Calculated properties

Within MACE-MPA-0 (machine-learned potential), Zn2HgSe2Te in Cm is found to have a volume per atom of 27.9 Å³ per atom.

kesterite Cu2ZnSnSe4 (-1% (001) biaxial strain) was studied in r2SCAN, where its volume per atom equals 22.9 Å³ per atom. Experiment gives unstrained Cu2ZnSnSe4 (I-42m) a volume of 22.93 Å³/atom (diffraction).

tetragonal AgCoPd2As2 in #115 was studied in PBEsol, where its volume per atom equals 15.1 Å³ per atom.

Within r2SCAN, tetragonal CsNaCdTe2 in #119 is found to have a volume per atom of 36.8 Å³ per atom.

Within HSE06, monoclinic NaLa2TaO6 in #14 (-0.8% (010) biaxial strain) is found to have a volume per atom of 13.8 Å³ per atom.

Within r2SCAN, hexagonal HfAlSi in #189 is found to have a volume per atom of 16.4 Å³ per atom.

rhombohedral MoS2 (pressurized to 2 GPa) was studied in optPBE-vdW, where its volume per atom equals 17.9 Å³ per atom. In the lab, MoS2 (R3m) at ambient pressure shows a volume of 17.68 Å³/atom (diffraction).

Within r²SCAN+SOC, HfTi5C3N3 in P4mm is found to have a volume per atom of 10.2 Å³ per atom.

orthorhombic FeAl in #74 was studied in AM05, where its volume per atom equals 12.2 Å³ per atom. Measurements on FeAl (Pm-3m) find a volume of 12.32 Å³/atom (diffraction).

Within MACE-MPA-0 (machine-learned potential), W2RhAg in I4/mmm is found to have a volume per atom of 15.6 Å³ per atom.

CsCl-type NH4Cl in #215 was studied in rVV10, where its volume per atom equals 9.2 Å³ per atom.

antiperovskite Co4N (+1.5% (111) biaxial strain) was studied in r²SCAN+rVV10, where its volume per atom equals 10.2 Å³ per atom.

orthorhombic Ni5Al in #65 (under uniaxial strain of -1.5% in the [001] direction) was studied in EAM (force field), where its volume per atom equals 10.9 Å³ per atom.

monoclinic Mg3La2 in #12 was studied in PET-MAD-S 1.6 (machine-learned potential) (remark: doubtful: the cells may differ in a second way, such as a distortion that only some of them made, so their differences needn't come from the stated change), where its volume per atom equals 28.4 Å³ per atom.

Within r²SCAN+D4, orthorhombic SrCu in #63 is found to have a volume per atom of 27.9 Å³ per atom.

Within PBEsol, NbIr in P4/mmm is found to have a volume per atom of 15.6 Å³ per atom. In experiments on it, the volume is 15.67 Å³/atom (diffraction).

monoclinic PbHgSn2Se4 in #12 was studied in PBEsol, where its volume per atom equals 25.9 Å³ per atom.

Within r²SCAN+D3(BJ)+SOC, rhombohedral ZrNb2C2 in #166 is found to have a volume per atom of 13.5 Å³ per atom.

V2O5 in Cc was studied in HSE06, where its volume per atom equals 17.7 Å³ per atom. When V2O5 (Pmmn) is measured, the volume is 12.91 Å³/atom (diffraction).

Within SG4, ZrVLi in P4/nmm (at 2.5 GPa) is found to have a volume per atom of 17.4 Å³ per atom.

Within PET-OMAD-S+D3(BJ) (machine-learned potential), Te2Se in R3m (+1.2% biaxial strain in the (0001) plane) is found to have a volume per atom of 27.3 Å³ per atom.

tetragonal Hf2CrIn in #123 (under uniaxial strain of +2.4% in the [100] direction) was studied in PBEsol, where its volume per atom equals 18.6 Å³ per atom.

Within r²SCAN+SOC, tetragonal V3Pd2 in #139 is found to have a volume per atom of 13.9 Å³ per atom.

Within r2SCAN, tetragonal AgCuHgGeTe4 in #82 is found to have a volume per atom of 30.4 Å³ per atom.